formula	symmetry	system	theory	remark	result	experimental value
orthorhombic La2TiO5	-	(010)-plane biaxial strain: +1%	r2SCAN meta-GGA	-	energy relative to the unstrained cell 1.514 meV/atom; mean in-plane stress, positive in tension 1.762 GPa	-
La2PbHfO6	R-3	-	DFT-LDA	-	mean electron effective mass 1.77 electron masses	-
Nb1 Se2	-	ultrathin sheet	PET-OMat-S (machine-learned potential)	-	lowest optical phonon at the zone centre (negative if imaginary) 124.0 cm⁻¹	-
trigonal ordered W0.5Mo0.5S1.5Se0.5	P3m1	(0001)-plane biaxial strain: -1%	HSE06@PBE	-	computed band gap 1.24 eV	-
monoclinic ordered Rb0.5K0.5DyS2	C2/m	-3% (001) biaxial strain, out-of-plane dimension fixed	SevenNet-0 (machine-learned potential)	-	energy relative to the unstrained cell 17.80 meV/atom; mean in-plane stress, positive in tension -3.787 GPa	-
rhombohedral ordered Zn0.5Cd0.5Ga0.5Al1.5O4	R3m	-	MACE-MPA-0 (machine-learned potential)	-	formation energy -2.46 eV per atom	-
orthorhombic S5 Ta2	Pmmn	-	DFT (PBEsol)	doubtful	hole mass (harmonic mean over directions) 1.364 m_e	-
trigonal Cd1 O6 Si1 Ti2	P-3m1	-	PET-OMat-S (machine-learned potential)	-	lowest optical phonon at the zone centre (negative if imaginary) -240.5 cm⁻¹	-
orthorhombic Ag1 Pt2 Zn1	Pmmm	-	PET-MAD-S 1.6 (machine-learned potential)	-	volume 15.4 Å³ per atom	-
orthorhombic ordered Ta0.5Nb0.5N	Pmma	-	r2SCAN meta-GGA	-	formation energy -1.31 eV per atom	-
monoclinic ordered W0.25Mo0.75	C2/m	-1.5% (010) biaxial strain, out-of-plane dimension fixed	r2SCAN meta-GGA	-	mean distance to the nearest neighbour 2.695 Å; shortest distance from Mo to its first shell of neighbours 2.695 Å; longest distance from Mo to its first shell of neighbours 2.723 Å	-
tetragonal Ag1 Sb1 Se2	P4/mmm	[110] axis strained uniaxially by +0.75%	r2SCAN meta-GGA	-	density of states within about 0.2 eV of the Fermi level 0.269 states/eV per atom; mean Fermi velocity 4.028 10⁵ m/s; energy relative to the unstrained cell 0.394 meV/atom; uniaxial stress, positive in tension 0.737 GPa	-
monoclinic Al5 Ga1 P6	Cm	-	DFT-LDA	-	hole mass (harmonic mean over directions) 0.305 m_e	-
orthorhombic C4 Ru1 Sc3	Immm	-	DFT-LDA	-	density of states within about 0.2 eV of the Fermi level 0.342 states/eV per atom	-
MgZnO2	P3m1	+3% biaxial strain in the (0001) plane	DFT (PBEsol)	-	lattice constant a 3.365 Å; lattice constant c 4.903 Å; density 4.202 g/cm³; mean distance to the nearest neighbour 1.994 Å; shortest distance from Mg to its first shell of neighbours 1.988 Å; longest distance from Mg to its first shell of neighbours 2.010 Å	-
tetragonal La1 Na1 O6 Sn2	P4/mmm	-	r2SCAN meta-GGA	doubtful	hole mass (harmonic mean over directions) 1.846 m_e	-
HfCrN2	P4/mmm	-	RPBE	-	net magnetic moment 0.75 μB per atom	-
orthorhombic Pb1 Se1	Cmcm	-	HSE03	-	computed band gap 1.13 eV	Pb1 Se1 (phase not stated): band gap 0.26 eV (direct, at L point)
rhombohedral ordered CdS0.5Se0.5	R-3m	-	DFT-LDA	-	density of states within about 0.2 eV of the Fermi level 0.251 states/eV per atom; mean Fermi velocity 3.522 10⁵ m/s; shear modulus (Hill average) 36.11 GPa; Young's modulus (Hill average) 94.28 GPa; elastic constant C11 125.6 GPa; elastic constant C12 56.37 GPa	-
tetragonal O2 S1 Sc2	I4/mmm	with the lattice vectors of Sc2O2Se	GW (G₀W₀@PBE)	-	computed smallest direct gap 3.712 eV	-
tetragonal Mo1 N2 V1	P4/mmm	-	DFT (PBE)	-	volume 9.7 Å³ per atom	-
Pb3HfZr2O9	Cmmm	-	DFT (PBE)	-	density 8.547 g/cm³; mean distance to the nearest neighbour 2.210 Å; lattice constant a 5.904 Å; lattice constant b 17.80 Å; lattice constant c 4.164 Å; mean distance from the Zr site to its 6 nearest neighbours 2.094 Å	-
TiO2	P6222	-	PET-MAD-S 1.6 (machine-learned potential)	-	volume 19.7 Å³ per atom	TiO2 (P42/mnm): volume 10.41 Å³/atom (diffraction)
cubic Ag1 Cl1	Fm-3m	with the lattice vectors of AgBr	DFT (PBE)	-	mean electronic relative permittivity 4.593; long-wavelength refractive index (mean over directions) 2.143; birefringence (extraordinary less ordinary index) 0.000	unstrained Ag1 Cl1 (Fm-3m): electronic permittivity 4, refractive index 1.9803 (at 10000 nm, 297.05 K)
cubic Br1 Rb1	Pm-3m	with the lattice vectors of CsBr	GW (G₀W₀@LDA)	-	computed smallest direct gap 6.128 eV	unstrained Br1 Rb1 (rock salt, Fm-3m): band gap 7.2 eV (mostly low-temperature values)
monoclinic C4 Mo1 Zr3	C2/m	+4.5% axial strain along [001] at fixed cross-section	r2SCAN meta-GGA	-	density of states within about 0.2 eV of the Fermi level 0.368 states/eV per atom; energy relative to the unstrained cell 34.52 meV/atom; uniaxial stress, positive in tension 19.35 GPa	-
Cd2HgZnSe4	Cm	-	r2SCAN meta-GGA	-	mean electron effective mass 0.08 electron masses	-
tetragonal Ga3 Ge2	P4/mbm	-	MACE-MPA-0 (machine-learned potential)	without LO-TO splitting	highest zone-center phonon frequency 158 cm⁻¹	-
LaB6	Pm-3m	at 2.5 GPa	DFT (PBEsol)	without LO-TO splitting	highest zone-center phonon frequency 1317 cm⁻¹	LaB6 (Pm-3m) at ambient pressure: highest zone-centre phonon 1258 cm⁻¹ (A1g, highest Raman-active mode, Raman scattering)
monoclinic Cu1 Zr2	C2/m	(010)-plane biaxial strain: -2.4%	PET-OMAD-S (machine-learned potential)	-	energy relative to the unstrained cell 9.399 meV/atom; mean in-plane stress, positive in tension -3.367 GPa	-
trigonal S1 Sb2 Te2	P3m1	(0001)-plane biaxial strain: -1.2%	PET-MAD-S 1.6+D3(BJ) (machine-learned potential)	-	energy relative to the unstrained cell 1.982 meV/atom; mean in-plane stress, positive in tension -0.921 GPa	-
hexagonal Cr1 Ga1 O7 Zn4	P63/mmc	-	PBE+U	-	formation energy -1.97 eV per atom	-